## zinc-blende InP (space group F-43m)
HSE06+D3(BJ) results
theoretical smallest direct gap: 1.489 eV
observed: band gap 1.29 eV (zinc-blende)

## Ga5AlN6 (space group R3), -2.4% equibiaxial strain in (0001), other strain components zero
HSE06@PBE results
theoretical smallest direct gap: 3.854 eV

## SrCd2As2 (space group P-3m1), uniaxial [1-100] strain of +3%, laterally clamped
r2SCANh results
theoretical smallest direct gap: 1.057 eV

## Ge3HfO8 (space group P2/m)
AM05 results
theoretical smallest direct gap: 1.599 eV

## HgCdSTe (space group P3m1)
PBE0 results
theoretical smallest direct gap: 0.638 eV

## beta-Ga2O3 (space group C2/m), +2% uniaxial strain along [010]
PBE results
theoretical smallest direct gap: 1.897 eV
observed: unstrained Ga2O3 (β, C2/m): smallest direct gap 4.9 eV (ARPES)

## Al2B4N3As3 (space group Amm2), constrained to the Al2B4N3P3 lattice
HSEsol results
theoretical smallest direct gap: 1.701 eV

## AlGaO3 (space group R3c)
HSE06@PBE results
theoretical smallest direct gap: 5.743 eV
observed: AlGaO3 (alloy, R-3c): band gap 6.45 eV (film, XPS energy-loss onset)